{"compound": "ZrMoN2", "space_group": "P-6m2", "system": "neutral Zr-on-Mo antisite, 36-atom cell", "method": "PBEsol", "mean radial displacement of the defect's first coordination shell (positive outward) [Å]": 0.070, "largest displacement of a host atom [Å]": 0.070}
{"compound": "delta2-MoN(10-10) slab", "system": "thickness t = 7.5 Å", "method": "PET-MAD-S 1.6 (machine-learned potential)", "E_surf [J m-2]": 1.59}
{"compound": "rhombohedral Al2CS", "space_group": "R3m", "method": "PET-OMAD-S (machine-learned potential)", "formation energy from the elements [eV atom⁻¹]": -0.45}
{"compound": "body-centered cubic Ta", "system": "W on a lattice site (WTa), substitution level 1/32", "method": "r²SCAN+rVV10", "remark": "doubtful: it includes the strain energy of another functional's geometry", "substitution energy [eV]": -0.19}
{"compound": "orthorhombic Ti2GeSi3(110) slab", "space_group": "C2221", "system": "thickness t = 17.9 Å", "method": "PBEsol", "average nearest-neighbor distance [Å]": 2.523, "slab thickness d between the centres of the outermost atoms [Å]": 16.88, "separation of the closest pair of atoms [Å]": 2.477}
{"compound": "rhombohedral lithium tantalum oxide Li7TaO6", "space_group": "R3", "system": "Ni substituting for Li (NiLi) (site 3 of 3), 14.3% Ni substitution", "method": "SCAN", "total spin magnetic moment of the cell [Bohr magnetons]": 1, "maximum site-projected spin moment [Bohr magnetons]": 1.037}
{"compound": "molybdenum telluride MoTe2", "system": "Se substituting for Te (SeTe) in a sheet, substitution level 1/24", "method": "PBEsol", "CBM depth below vacuum [eV]": 3.75}
{"compound": "Ga2Al3Sb5", "space_group": "Cm", "system": "(11-20) surface, 6.5 Å film", "method": "PET-MAD-S 1.6 (machine-learned potential)", "E_surf [J m-2]": 0.64}
{"compound": "C1 Ca1 F1 K1 O3", "space_group": "P-6m2", "system": "rubidium incorporated on the potassium sublattice, 1 in 4", "method": "r2SCAN", "substitution energy [eV]": 0.14}
{"compound": "MgO", "space_group": "Fm-3m", "method": "r2SCAN", "formation energy from the elements [eV atom⁻¹]": -2.97, "experiment": "formation enthalpy -603 kJ/mol (from combustion enthalpy of the element)"}
{"compound": "α-Ti(0001) slab", "space_group": "P63/mmc", "system": "thickness t = 18.6 Å", "method": "LDA", "computed energy band gap [eV]": 0.00, "experiment": "bulk Ti (P63/mmc): band gap 0 eV (a metal, no gap)"}
{"compound": "matlockite-type LaOCl(100) slab", "system": "thickness t = 8.1 Å", "method": "PBEsol", "ionization potential [eV]": 5.78}
{"compound": "monoclinic Ni2P2S3Te3", "space_group": "Cm", "system": "freestanding sheet, 2-layer", "method": "LDA", "N(E) within ~0.2 eV of E_F [states/eV per atom]": 0.410}
{"compound": "monoclinic niobium molybdenum sulfide Nb3MoS8", "space_group": "Cm", "system": "freestanding sheet, 1 ML", "method": "PBE+D3(BJ)", "cleavage energy E_cl [J m-2]": 0.57}
{"compound": "tetragonal Y2O2Te", "space_group": "I4/mmm", "method": "PBEsol", "orientationally averaged electronic relative permittivity ε_r,∞": 7.270, "directionally averaged long-wavelength refractive index": 2.696}
{"compound": "MoSn2S6", "space_group": "R-3", "system": "sheet, 2 layers", "method": "HSE06", "remark": "doubtful: the cells may differ in a second way, such as a distortion that only some of them made, so their differences needn't come from the stated change", "work function [eV]": 6.38}
{"compound": "tetragonal Ti2HfCN2", "space_group": "I4/mmm", "system": "Pb substituting for Ti (PbTi), substitution level 1/10", "method": "PBE", "cell parameter a [Å]": 3.177, "lattice parameter c [Å]": 13.24, "average bond length at the dopant site (6 nearest neighbors) [Å]": 2.413, "change in average atomic volume [%]": 4.421}
{"compound": "PtCu5", "space_group": "Cmmm", "method": "r2SCAN", "cell parameter a [Å]": 3.692, "b-axis length [Å]": 10.79, "lattice parameter c [Å]": 3.675, "density [g/cm³]": 11.63, "average nearest-neighbor distance [Å]": 2.544, "separation of the closest pair of atoms [Å]": 2.516}
{"compound": "orthorhombic zirconium vanadium cobalt hydride Zr2VCoH6(010) slab", "space_group": "Amm2", "system": "thickness t = 7.2 Å", "method": "PBE", "work function [eV]": 3.32}
{"compound": "rhombohedral lutetium aluminum gallium oxide Lu2AlGaO6", "space_group": "R3", "method": "PBE+D3(BJ)", "computed energy band gap [eV]": 4.03}
{"compound": "Pt2GeSi", "space_group": "P21/m", "system": "(010) surface, 5.5 Å film", "method": "PBE", "average nearest-neighbor distance [Å]": 2.431, "slab thickness d between the centres of the outermost atoms [Å]": 3.875, "separation of the closest pair of atoms [Å]": 2.383}
{"compound": "AsTaO4", "space_group": "Pc", "method": "LDA", "remark": "doubtful: it includes the strain energy of another functional's geometry", "formation energy from the elements [eV atom⁻¹]": -2.41}
{"compound": "monoclinic gadolinium yttrium indium oxide GdYIn2O6", "space_group": "Cm", "method": "SevenNet-0 (machine-learned potential)", "bulk modulus B_0 [GPa]": 110}
{"compound": "tetragonal barium titanium lead oxide Ba2TiPbO6", "space_group": "P4mm", "method": "HSEsol", "computed largest E_g near the Fermi energy [eV]": 2.367, "computed HOMO-LUMO energy gap ΔE_HL [eV]": 2.367}